Computed values

Q: What does PBEsol give for a (11-20) slab of GeS (R3m, No. 160) (9.4 Å slab)?
A: The electron affinity (EA) is 4.03 eV.
In experiments on GeS (Pnma), the electron affinity is 4.11 eV (photoemission ionisation energy minus band gap).

Q: What does HSE06 give for a (001) slab of RuRh2 (I4/mmm, No. 139) (17.0 Å slab) (remark: doubtful: it includes the strain energy of another functional's geometry)?
A: The surface energy is 2.55 J/m2.

Task: estimate the PBEsol result for the neutral Si_Cu defect in Cu2MnSiS4 (Pmn2_1, No. 31) (32-atom supercell).
Answer: net spin magnetic moment per cell 19 μB and largest local spin magnetic moment μ_spin 4.062 μB

Task: estimate the HSE06 result for a (100) slab of Ta5Mo (C2/m, No. 12) (4.9 Å slab).
Answer: density of states within about 0.2 eV of the Fermi energy 0.415 states/eV per atom

Q: What does rVV10 give for the neutral V_Se defect (site 5 of 5) in TaSn4Se10 (P-3m1, No. 164) (45-atom supercell) (remark: doubtful: the cells may differ in a second way, such as a distortion that only some of them made, so their differences needn't come from the stated change)?
A: The density of states within about 0.4 eV of the Fermi energy is 0.241 states/eV per atom.

Q: What does PBEsol give for Mo substituting for V in NbVCu2Ge4 (P4mm) (1 in 4)?
A: The energy of substitution is 0.36 eV.

Task: estimate the HSE06 result for the Te_Ag defect in wurtzite-stannite Ag2HgSnSe4 (1 in every 8 substituted).
Answer: theoretical max. energy gap near EF 0.683 eV, theoretical gap between the highest occupied and lowest unoccupied levels 0.683 eV, net spin magnetic moment per cell 1 μB and largest local spin magnetic moment μ_spin 0.487 μB

Task: estimate the HSE06 result for the N_S defect in gamma-Ag3SI (1 in every 7 substituted).
Answer: theoretical max. energy gap near EF 1.134 eV and theoretical gap between the highest occupied and lowest unoccupied levels 0.000 eV
In the lab, undoped Ag3SI (β, Pm-3m) shows an optical gap of 1.11 eV (298 K, annealed, photoacoustic spectroscopy).

Q: What does HSE06 give for SrRuP (P4/nmm, No. 129)?
A: The density of states within about 0.2 eV of the Fermi energy is 0.407 states/eV per atom.

Task: estimate the PET-OMAD-S (machine-learned potential) result for a neutral La vacancy in La2Au3ZnGa4 (P-4m2) (30-atom cell, from the pure elements).
Answer: ΔEf 3.64 eV

Q: What does HSE06 give for Zn substituting for In (next to 3 As and 1 P) in In4Ga3P3As4 (Cm) (1 in 12)?
A: The theoretical gap between the highest occupied and lowest unoccupied levels is 0.000 eV.

Task: estimate the r2SCAN result for a (100) slab of Sc5SnTe5 (C2/m, No. 12) (18.4 Å slab).
Answer: density of states within about 0.2 eV of the Fermi energy 0.404 states/eV per atom

Q: What does r2SCAN give for a (100) slab of SrVCoP2 (I-4m2, No. 119) (3.8 Å slab) (remark: doubtful)?
A: The workfunction is 4.06 eV.

Task: estimate the HSE06 result for the neutral N_i defect in Hf4BN3 (Pm-3m, No. 221) (32-site supercell, all Δμ = 0 relative to the elemental phases) (remark: doubtful: it includes the strain energy of another functional's geometry).
Answer: ΔEf 1.97 eV

Q: What does r2SCAN+rVV10 give for ZrRhAs (P31m, No. 157) (remark: doubtful: the average over energy may be far from the value at the Fermi level itself, and can even change the other way)?
A: The density of states within about 0.4 eV of the Fermi energy is 0.502 states/eV per atom.

Q: What does HSE06 give for the (110) surface of Hf5MoRu4 (P4/mmm) (9.1 Å film)?
A: The workfunction is 4.42 eV.

Task: estimate the r2SCAN+D3(BJ)-ATM result for the Sc_V defect in shcherbinaite (V2O5) (1 in every 8 substituted).
Answer: energy of substitution 1.38 eV

Task: estimate the r2SCAN result for the (100) surface of CsCdAs (P4/nmm) (11.5 Å film).
Answer: electron affinity (EA) 2.36 eV

Q: What does HISS give for a (010) slab of Mg2CdZnSe4 (Cm, No. 8) (8.3 Å slab) (remark: doubtful: it includes the strain energy of another functional's geometry)?
A: The surface energy is 0.39 J/m2.

Q: What does HSE12s give for Ga substituting for Pt in Sc4Pt2PdCu (R-3m) (1 in 8)?
A: The density of states within about 0.4 eV of the Fermi energy is 0.465 states/eV per atom.

Task: estimate the r2SCAN+rVV10 result for Ni2AgSn4 (R-3m, No. 166).
Answer: ΔHf -0.14 eV atom⁻¹

Task: estimate the LDA result for BaSrIn4P4 (P2/m, No. 10).
Answer: cell volume per atom 26.0 Å³/atom

Task: estimate the WC result for a (010) slab of Ti3Ru3Ni2Al2 (Amm2, No. 38) (6.2 Å slab) (remark: doubtful: it includes the strain energy of another functional's geometry).
Answer: surface energy 2.54 J/m2

Task: estimate the HSE06 result for a (11-20) slab of LaPdAuIn (R3m, No. 160) (7.1 Å slab).
Answer: density of states within about 0.2 eV of the Fermi energy 0.401 states/eV per atom

Task: estimate the LDA result for the neutral Cu_Hf defect in Cu2HfSe3 (P2_1/m, No. 11) (24-site supercell, all Δμ = 0 relative to the elemental phases) (remark: doubtful: it includes the strain energy of another functional's geometry).
Answer: ΔEf 4.27 eV

Q: What does r2SCAN give for Cu2GeS3 (Imm2, No. 44)?
A: The density of states within about 0.2 eV of the Fermi energy is 0.062 states/eV per atom.

Task: estimate the PBEsol result for Ca2Ti2SnO8 (C2/m, No. 12).
Answer: cell volume per atom 12.8 Å³/atom

Task: estimate the PBEsol result for FeNi2B2 (C2/m).
Answer: crystal density 7.598 g/cm³, ⟨dNN⟩ 1.969 Å, mean bond length at the Fe site for 4-fold coordination 2.033 Å and mean bond length at the Ni site for 4-fold coordination 2.133 Å

Q: What does HSE06 give for the Pt_Cu defect (site 3 of 4) in ordered Mg0.75Zn0.25Cu2 (Cm, No. 8) (1 in every 24 substituted) (remark: doubtful: it includes the strain energy of another functional's geometry)?
A: The energy of substitution is -1.39 eV.

Q: What does PBEsol give for Ca2LaGa6 (P-31m, No. 162)?
A: The unit-cell parameter a is 7.352 Å and the lattice parameter c is 4.337 Å.

Q: What does HISS give for the (11-20) surface of KNaPH (P3m1) (7.4 Å film) (remark: doubtful: it includes the strain energy of another functional's geometry)?
A: The surface energy is 0.37 J/m2.

Q: What does r2SCAN give for the (10-10) surface of Mg2RuGa (P63/mmc) (7.5 Å film)?
A: The ⟨dNN⟩ is 2.542 Å, the slab thickness between the outermost nuclei is 5.995 Å and the shortest nearest-neighbor distance is 2.397 Å.